DFT results

Formula	Space group	Case	expt.	Method	Remark	Result
AgReO4	I4_1cd, tetragonal	-	-	PBE0	doubtful: the cell isn't fully relaxed	wavenumber of the lowest-lying optical phonon at the Brillouin zone centre (negative if imaginary) 18.82 cm-1
In4SnSb2Se	Fmm2, orthorhombic	-	-	r2SCAN meta-GGA	-	mean atomic volume 34.2 Å³/atom
Li2N2C2SO	Pm	-	-	r2SCAN+D3(BJ)	-	mean atomic volume 14.5 Å³/atom
Y3GaO6	R3, rhombohedral	-	-	DFT (PBEsol)	-	mean atomic volume 12.9 Å³/atom
CaSi2O5	Cmcm	-	CaSi2O5 (C2/c): volume 10.00 Å³/atom (diffraction)	DFT (PBEsol)	-	mean atomic volume 12.7 Å³/atom
InTa3Bi5	P6/mmm, hexagonal	-1% biaxial strain parallel to (10-10)	-	CHGNet 0.3.0 (machine-learned potential)	-	mean atomic volume 28.5 Å³/atom
MgCdBe2S4	P3m1, trigonal	-	-	WC	-	mh* (harmonic average over directions) 0.570 mₑ
SrAu4Sn	F-43m	-	-	DFT (PBEsol)	-	E_f -0.42 eV/atom